formula & space group & system & method & result & expt. \\
\hline
CrSn2 & P6222 & - & v2-sregTM & density of states within about 0.2 eV of the Fermi level 0.616 states/eV per atom; spin polarisation near the Fermi level -0.22 %; largest spin moment on one atom 2.892 μB & - \\
2H-CuO2Sc & - & uniaxial ε_[0001] = +1.5%, ε⊥ = 0 & DFT (PBEsol) & energy relative to the unstrained cell 3.133 meV/atom; uniaxial stress, positive in tension 5.654 GPa & - \\
Cs3O4Sb & Imm2 & - & HSE06 hybrid DFT & mean electron mass 0.42 electron masses & - \\
C15 Al2Sc & Fd-3m & - & DFT (PBEsol) & density of states within about 0.2 eV of the Fermi level 0.632 states/eV per atom & - \\
V6PdPt & Pm-3 & - & MACE-MPA-0 (machine-learned potential) & bulk modulus 178 GPa & - \\
CrIr3 & Pm-3m & sheared by +0.75% between the [110] and [001] axes & PBEsol+DMFT & largest lasting moment of a d shell in the paramagnet 0.969 μB; largest instantaneous moment of a d shell 2.244 μB; mass enhancement of the quasiparticles 1.679 & - \\
MgO4Ti2 & Fd-3m & biaxially strained by -2.4% in the (111) plane & PET-OMat-S (machine-learned potential) & energy relative to the unstrained cell 9.811 meV/atom; mean in-plane stress, positive in tension -6.006 GPa & - \\
tetragonal dichromium boride & - & - & PET-OMat-S (machine-learned potential) & volume 9.4 Å³ per atom & volume 9.67 Å³/atom (diffraction) \\